Calculated properties

C2SiZr (P3m1, trigonal) ((0001) in-plane biaxial strain of -3%) was studied in MACE-MPA-0 (machine-learned potential), where its V/N equals 13.0 Å³ per atom.
Within PBEsol, NiZr2 (I4/mcm, tetragonal) (+1.2% strain applied along the [100] axis) is found to have a V/N of 17.7 Å³ per atom. In the lab, unstrained NiZr2 (I4/mcm) shows a volume of 18.47 Å³/atom (diffraction).
Within PBEsol, Cs2I3Rb (P-3m1, trigonal) is found to have a V/N of 44.6 Å³ per atom.
zinc blende gallium arsenide ((001) in-plane biaxial strain of +4.5%) was studied in Tersoff (force field), where its V/N equals 23.7 Å³ per atom. Experiment gives unstrained GaAs (F-43m) a volume of 22.59 Å³/atom (diffraction).